DFT results

zirconium sulfocarbide MAX phase, neutral S-site vacancy, simulation box of 32 atoms; r2SCAN meta-GGA; density of states within about 0.4 eV of the Fermi level 0.250 states/eV per atom
L12 HfAl3 [Pm-3m], (111) surface, 16.4 Å film; DFT (PBE) (remark: doubtful: it includes the strain energy of another functional's geometry); surface energy 0.95 J/m2
Al₈Se₅S₃ [P3m1], Sn dopant on an Al site (site 5 of 8), 1-in-24 replacement; DFT-LDA; calculated widest gap near the Fermi level 0.861 eV; calculated gap between filled and empty levels 0.000 eV
chalcopyrite copper aluminium ditelluride, (1 1 0) surface plane, 4.2 Å thick film; PET-OMat-S+D3(BJ) (machine-learned potential); surface energy 0.50 J/m2
CuBrI [P4̄m2], Se dopant on a Br site, 1-in-8 replacement; PET-OMat-S (machine-learned potential) (remark: doubtful: it includes the strain energy of another functional's geometry); substitution energy 1.33 eV
rhombohedral tungsten(IV) sulfide; PBE+D3(BJ); volume 17.4 Å³/atom [experimental value: volume = 17.74 Å³/atom (diffraction)]
Cd₃HgTe₄ [R3m], P dopant on a Te site (site 1 of 4), 1-in-16 replacement; PBE+D3(BJ) (remark: doubtful: it includes the strain energy of another functional's geometry); substitution energy 1.51 eV
beta-YPS, (1 1 0) surface plane, 5.4 Å thick film; DFT (PBE); electron affinity 2.47 eV
TiTaRuCo [P4mm]; DFT (PBEsol); calculated band gap 0.00 eV
zinc-blende MgSe [F-43m], (110) surface, 12.6 Å film; DFT (PBEsol); electron affinity 3.61 eV
ilmenite CdTiO3 [R-3], (10-11) surface, 17.3 Å film; DFT (PBEsol); mean distance to the nearest neighbour 1.924 Å; distance between the film's outermost nuclei 16.71 Å; shortest distance between two atoms 1.757 Å
SnSiC₂ [P6₃mc], Bi dopant on a Sn site, Bi doping level: 12.5%; DFT (PBE); lattice constant a 3.352 Å; lattice constant c 11.16 Å; mean distance from the doped site to its 4 nearest neighbours 2.288 Å; change in volume per atom 1.722 %
cubic strontium titanium trioxide; PW91; volume 12.2 Å³/atom [experimental value: volume = 11.91 Å³/atom (diffraction)]
Pd (palladium), (001) film, thickness: approx. 10 Å; PBE+SOC; density of states within about 0.2 eV of the Fermi level 1.992 states/eV per atom
In₆AsP₂Sb₃ [P31m], (101̄0) surface plane, 20.1 Å thick film; PBE+D4 (remark: doubtful: it includes the strain energy of another functional's geometry); surface energy 0.47 J/m2
ullmannite-type PdSbTe, (0 0 1) surface plane, 13.3 Å thick film; optB86b-vdW; work function 4.75 eV
Pt₆GeGa₂ [P6̄]; DFT (PBEsol); calculated band gap 0.00 eV
NaMgAs [P4/nmm], neutral As interstitial, referenced to the elemental phases, 24 atoms per supercell, biaxial ε∥ = -2.4% in (001); revPBE+D3(BJ) (remark: doubtful: it includes the strain energy of another functional's geometry); formation energy 1.79 eV
Ta₄NbWC₂N₄ [Imm2]; PET-OMAD-S (machine-learned potential); volume 11.4 Å³/atom
MgPbSeTe [R3m], (112̄0) surface plane, 4.3 Å thick film; DFT (PBE); electron affinity 3.28 eV
Mo (molybdenum) [Im3̄m], (0 0 1) surface plane, 4.7 Å thick film; DFT (PBEsol); surface energy 3.79 J/m2 [experimental value: Mo (Im-3m): mean surface energy = 2.6 J/m²]
MgSiAs2 [Pna21], (010) surface, 8.4 Å film; DFT (PBE); mean distance to the nearest neighbour 2.401 Å; distance between the film's outermost nuclei 7.230 Å; shortest distance between two atoms 2.250 Å
NbCo₂SbS₂ [Pmn2₁]; DFT (PBE) (remark: doubtful: it includes the strain energy of another functional's geometry); formation energy -0.24 eV/atom
HgMgTe2 [R3m], (11-20) surface, 9.2 Å film; HSE06@PBE; ionization potential 5.78 eV
β-aluminium trifluoride, Ge dopant on an Al site (site 1 of 2), 1-in-6 replacement; SevenNet-l3i5 (machine-learned potential); substitution energy 6.14 eV
Eu₂Pt₂Al₅Ga [Amm2]; DFT (PBEsol); mean distance from Al to its 4 nearest neighbours 2.595 Å
ScInN₂ [P2/m], O dopant on a N site (site 3 of 4), 1-in-12 replacement; r2SCAN meta-GGA; substitution energy -1.91 eV
K₂Ag₂SiGeO₆ [C2]; r2SCAN meta-GGA; calculated band gap 1.73 eV
Ba₂ZrTiO₆ [P4mm], neutral O-site vacancy (next to 2 Zr), supercell size: 30 atoms, reference: pure elements; MACE-MPA-0 (machine-learned potential); formation energy 5.96 eV
Cd₂SeTe [P3m1], (112̄0) surface plane, 6.6 Å thick film; DFT (PBEsol); ionization potential 5.56 eV
V₃CrTe₆ [R3̄]; PET-OMat-S (machine-learned potential); shear modulus (Hill average) 17.96 GPa; Young's modulus (Hill average) 47.81 GPa; elastic constant C11 74.88 GPa; elastic constant C12 44.10 GPa; elastic constant C13 31.82 GPa; elastic constant C33 64.01 GPa
SnC [Fm-3m], Ga substituting for Sn, 1 in 16; DFT (PBEsol) (remark: doubtful); density of states within about 0.4 eV of the Fermi level 0.398 states/eV per atom